[the Bethe-Salpeter equation (on r2SCAN's bands)] Zn₂(Se₂O₄)(SeO₃) in P1, gap: G0W0: S1 exciton binding energy (BSE) = 0.540 eV, first bright exciton energy above S1 = 0.000 meV, energy spacing from the lowest singlet exciton (S1) to the first nondark one = 0.000 meV, total oscillator strength f_tot of the first bright exciton = 1.98 per nm³, lowest bright exciton oscillator strength for optimally polarised light = 5.9 per nm³, exciton singlet–triplet splitting = 1453.7 meV
[PBEsol] TiBCl in P3̄m1, wavelength: 633, thickness: 10: minimum ħω_p over polarizations = 0.27 eV, reflectance at 633 nm = 30 %, plasmonic quality factor −ε1/ε2 at 633 nm = 0.00, lightness in CIE L*a*b* colour space = 65, a* = -3, b* color value (+ yellow, − blue) = 5
[r2SCAN+rVV10, averaged at 300 K] SnGeTe2 in R3m: average effective mass of holes = 0.16 m_e
[optB86b-vdW] InBr (indium bromide) in Fm3̄m: atomic volume = 35.5 A^3/atom [experimental value: InBr (Cmcm): volume 32.67 Å³/atom (diffraction)]
[HSE06] LiAlH₄ (lithium aluminum hydride) in Cmmm: computed minimum vertical gap between the valence and conduction bands = 4.98 eV
[a calculation of effective masses (r2SCAN on HSE06's structure, without spin-orbit coupling)] YInSb₂O₈ in P2/c: average effective mass of holes = 4.78 m_e, electron DOS mass = 0.32 m_e, minimum directional electron effective mass = 0.30 m_e, effective electron mass mn* in the direction of largest mass = 0.35 m_e, splitting between the lowest and next conduction bands at the conduction band minimum = 2.07 eV, hole density-of-states effective mass = 9.60 m_e
[r2SCAN] Nb₄C₃ (niobium carbide) in Pm3̄m: hyperbolic bandwidth = 0.00 eV, C*ab = 5, lightness in CIE L*a*b* colour space = 74, a* = 0.00, b* color value (+ yellow, − blue) = -5, minimum ħω_p over polarizations = 4.28 eV
[r2SCAN] IrHg₄ intermetallic in Im3̄m: total magnetic moment per atom = 0.00 μB per atom
[derived from strained cells' stresses (r2SCAN+rVV10)] AgScSe2 in R-3m, temperature: 600, bands: hse06, carriers: electrons, doping: 19: longitudinal elastic wave velocity vl = 4.1 km s⁻¹
[r2SCAN+D4] SbOI in P4/nmm: electron DOS mass = 0.82 m_e, closest approach in energy of the next band to the lowest conduction band in the vicinity of the CBM = 0.55 eV, minimum directional electron effective mass = 0.20 m_e, effective electron mass mn* in the direction of largest mass = 47.23 m_e, splitting between the lowest and next conduction bands at the conduction band minimum = 0.81 eV, hole density-of-states effective mass = 5.71 m_e
[r2SCAN+rVV10] CsAgS in Cmcm: D_calc = 4.71 g/cc, energy relative to the most stable decomposition products = -18 meV atom⁻¹, E_coh = 3.15 eV/atom
[r2SCAN] Mo₂CH in P6₃/mmc: D_calc = 8.89 g/cc, energy relative to the most stable decomposition products = 77 meV atom⁻¹, E_coh = 5.38 eV/atom, density of states at the Fermi level = 0.62 per eV per atom
[PBEsol] PtIrO₄ (platinum iridium oxide) in Fdd2, wavelength: 633, thickness: 200: minimum ħω_p over polarizations = 1.36 eV, second-highest principal plasma energy divided by the highest = 0.82, reflectance at 633 nm = 31 %, plasmonic quality factor −ε1/ε2 at 633 nm = 0.00, lightness in CIE L*a*b* colour space = 61, a* = 5
[rev-vdW-DF2] TlF-I: D_calc = 8.48 g/cc, energy relative to the most stable decomposition products = -205 meV atom⁻¹ [experimental value: TlF (α): density 8.36 g/cm³]
[PBEsol, for the best-conducting or the mean polarisation] Au₂Zn₂Sb (gold zinc antimonide) in I4/mmm, wavelength: 633, thickness: 10: Epl of the lowest plasmon mode (best-conducting or average polarization) = 12.02 eV
[derived from strained cells' stresses (r2SCAN+rVV10)] PtGeTe in Pca2₁, temperature: 600, bands: hse06, carriers: holes, doping: 19: longitudinal elastic wave velocity vl = 4.6 km s⁻¹
[r2SCAN, with a core hole] ThRhP (thorium rhodium phosphide) in P6₃/mmc, element: Rh: average Rh 3d5/2 binding energy (core-hole method) = 307.23 eV, site-to-site spread in Rh 3d5/2 binding energy (max − min) = 0.00 eV
[r2SCAN] RePtB in P-6m2: total magnetic moment per atom = 0.00 μB per atom
[HSE06] Be₂(BO₃)(OH)·H₂O in P1: computed electronic band gap = 7.49 eV
[r2SCAN with the coupling to phonons] PdAu₂ intermetallic in Immm: r2SCAN Sommerfeld coefficient = 2.30 mJ/(mol K²)
[r2SCAN] MgAl2O4 spinel in Fd-3m: total (electronic + ionic) dielectric constant = 7.9 [experimental value: static permittivity 8.6 (spinel, ceramic, plasma-sprayed free-standing coating, at 10 kHz)]
[r2SCAN] LiSrH2I in P4mm: formation energy from the elements = -0.93 eV/atom
[r2SCAN] AgNb₂S₄ (silver niobium sulfide) in P3m1: optical transmission window width above the lowest-energy plasmon = 0.35 eV, hyperbolic bandwidth = 0.42 eV, C*ab = 8, lightness in CIE L*a*b* colour space = 65, a* = 0.00, b* color value (+ yellow, − blue) = -8
[r2SCAN] Cs₃PO₄ in Imm2: formation energy from the elements = -2.32 eV/atom [experimental value: Cs3PO4 (Pnma): formation enthalpy -1909 kJ/mol (298 K)]
[r2SCAN+rVV10] Tl2Cu2HfSe4 in C222: D_calc = 7.68 g/cc, energy relative to the most stable decomposition products = 50 meV atom⁻¹, E_coh = 4.10 eV/atom
[r2SCAN] Pd3TlBiS2 in R-3m: atomic volume = 20.8 A^3/atom
[r2SCAN+rVV10, from the optical spectrum] ZrTe₃ (zirconium telluride) in P2₁/m: Drude plasma frequency = 3.33 eV
[BEEF-vdW] YbCd2Sn in P4/mmm: D_calc = 8.40 g/cc, density of states at the Fermi level = 0.60 per eV per atom
[PBEsol, Reuss's bound at 300 K] Zr2PN in P63/mmc: PBEsol Reuss bulk modulus KR at 300 K = 190 GPa
[HSE06] Rb₂MgSiO₄ in I4̄: computed electronic band gap = 5.63 eV
[r2SCAN] CaZnGa intermetallic in P6̄m2: D_calc = 4.59 g/cc, E_coh = 2.60 eV/atom, density of states at the Fermi level = 0.375 per eV per atom
[HSE06] CuHS in Pmn2₁: computed electronic band gap = 2.40 eV